Calculated properties

In experiments on unstrained CrBr3 (R-3), the optical gap is 1.48 eV (1.6 K, photoluminescence). Within r2SCAN+rVV10, chromium tribromide (R-3, rhombohedral) (-1.5% biaxial strain parallel to (0001), zero out-of-plane strain) is found to have a calculated band gap of 1.9 eV.
spinel Rh2MgO4 (Fd-3m, cubic) was studied in r2SCAN, where its calculated band gap equals 1.6 eV.
ordered AlP0.5As0.5 (P-4m2, tetragonal) was studied in WC, where its calculated band gap equals 1.1 eV.
NbW3S4Te4 (Pm, monoclinic) (-2.4% equibiaxial strain in (010)) was studied in r2SCAN+rVV10, where its calculated band gap equals 0.0 eV.
NaAs (P212121) (at 3 GPa) was studied in mBJ, where its calculated band gap equals 1.3 eV.
Mo2Ti2CN (I-4m2, tetragonal) (+2.4% biaxial strain parallel to (100), zero out-of-plane strain) was studied in r2SCAN, where its calculated band gap equals 0.0 eV.
Within LDA, TaNbC2 (P-6m2) is found to have a calculated band gap of 0.0 eV.
Within HSE06@PBE, In2SeS (R3m) (at 6 GPa) is found to have a calculated band gap of 1.4 eV.
Within LDA, VMoW2S8 (Pmm2, orthorhombic) (+0.75% equibiaxial strain in (010)) is found to have a calculated band gap of 0.0 eV.
Within PBEsol0, ordered InSe0.125S0.125Te0.75 (Cmm2, orthorhombic) (pressurized to 4.5 GPa) is found to have a calculated band gap of 0.0 eV.
When MoSSe (P3m1) is measured, the optical gap is 1.68 eV (film, 1 layer, photoluminescence). Within HSE06@PBE, 3R-MoSSe (R3m) (+2% uniaxial strain along [11-20], other dimensions held) is found to have a calculated band gap of 1.1 eV.
Experiment gives unstrained BaSnP2O8 (C2/m) an optical gap of 3.65 eV (UV absorption edge, UV-Vis absorption). BaSnP2O8 (C2/m) (-4.5% uniaxial strain along [010], other dimensions held) was studied in vdW-DF-C09, where its calculated band gap equals 3.7 eV.
PbZnO2 (P4mm, tetragonal) (pressurized to 3 GPa) was studied in PBE, where its calculated band gap equals 1.7 eV.
Experimentally, unstrained LiCl (rock salt, Fm-3m) has a band gap of 9.4 eV (mostly low-temperature values). rock-salt LiCl (Fm-3m) (+2% uniaxial strain along [111], other dimensions held) was studied in PBEsol, where its calculated band gap equals 6.0 eV.
Within PBEsol, Ru3CoGeSi3 (Pm, monoclinic) (constrained to the CoPt3GeSi3 lattice) is found to have a calculated band gap of 0.0 eV.
ZrFe2PbO6 (R3, rhombohedral) was studied in PBEsol, where its calculated band gap equals 0.8 eV.
SnSTe (P-3m1, trigonal) was studied in PBE, where its calculated band gap equals 0.0 eV.
Within HSE06@PBE, PbCs2Se3 (C2/m, monoclinic) (pressurized to 1.5 GPa) is found to have a calculated band gap of 0.9 eV.
As measured, GaSe (P63/mmc) has a band gap of 2.0 eV. beta-GaSe (P63/mmc) was studied in r2SCAN+D3(BJ), where its calculated band gap equals 1.5 eV.
In experiments on SnO (P4/nmm), the band gap is 0.7 eV. Within rev-vdW-DF2, romarchite (tin monoxide) is found to have a calculated band gap of 0.2 eV.
Ti10CuSn6 (P-31m) was studied in LDA, where its calculated band gap equals 0.0 eV.
Ti2ZrBa3O9 (Pmm2, orthorhombic) was studied in HSE06, where its calculated band gap equals 3.6 eV.
As measured, ZnSnO3 (R-3) at ambient pressure has an optical gap of 3.7 eV (at an unstated temperature, by optical absorption). zinc metastannate (R32, rhombohedral) (pressurized to 10 GPa) was studied in PBE0@PBE, where its calculated band gap equals 4.1 eV.
Within PBEsol, Cd2WGeO6 (R3) is found to have a calculated band gap of 1.5 eV.